DFT results

WC gives K2ZrH6 (P-62m, #189) an incompressibility of 38 GPa.
PET-MAD-S 1.6 (machine-learned potential) predicts that CuTaAl6 (P4/mmm, #123) has an incompressibility of 116 GPa.
PBEsol predicts that Nb3CON (Imm2, #44) has an incompressibility of 282 GPa.
PBEsol gives Pt2CuAu (I4/mmm) an incompressibility of 225 GPa.
PET-OMat-S+D3(BJ) (machine-learned potential) predicts that ordered Mg0.25Hg0.125Zn0.625S (P3m1, #156) has an incompressibility of 68 GPa.
PET-OMAD-S (machine-learned potential) predicts that BaPtAl6 (P4/mmm, #123) has an incompressibility of 71 GPa.
PBEsol predicts that SnGeS2 (Cm) has an incompressibility of 49 GPa.
Measurements on SnSe (Pnma) find a bulk modulus of 31 GPa (isothermal). LDA gives rocksalt tin(II) selenide an incompressibility of 64 GPa.
PBEsol predicts that ordered In1.5Al0.5NSb (Pm, #6) has an incompressibility of 70 GPa.
PET-OMat-S (machine-learned potential) gives Zr2PtSi2 (P4/mbm, #127) an incompressibility of 157 GPa.
r2SCAN gives Be6Te5O (P31m) an incompressibility of 71 GPa.
PET-OMAD-S (machine-learned potential) gives CdZn2STe2 (C222, #21) an incompressibility of 58 GPa.
PET-OMat-S (machine-learned potential) predicts that W2IrRh (P4/mmm, #123) has an incompressibility of 307 GPa.
PET-OMAD-S (machine-learned potential) gives Zr6C5 (C2/m, #12) an incompressibility of 161 GPa.
PBEsol predicts that V6Mo3ZnSn2 (Immm, #71) has an incompressibility of 187 GPa.
PET-OMAD-S (machine-learned potential) gives Cs2Al2As2S (C2/m, #12) an incompressibility of 26 GPa.
PET-OMat-S (machine-learned potential) gives ordered Cd0.4Zn0.6Te (I-4m2, #119) an incompressibility of 39 GPa.
PBEsol predicts that PtCuAl2 (Cm, #8) has an incompressibility of 152 GPa.
PBEsol gives MgAgSn (F-43m) an incompressibility of 64 GPa.
PET-OMAD-S (machine-learned potential) gives AgBiSBr2 (Cmcm, #63) an incompressibility of 44 GPa.
PET-OMAD-S (machine-learned potential) predicts that Ca2ZnGa3Al4 (P-4m2) has an incompressibility of 58 GPa.
PBEsol predicts that MgAg2SnSe4 (I-42m, #121) has an incompressibility of 52 GPa.
HSE06 gives HfTi2Sn (Pmmm) an incompressibility of 119 GPa.
EAM (force field) predicts that MoCoNi2Al2 (I4/mmm, #139) has an incompressibility of 101 GPa.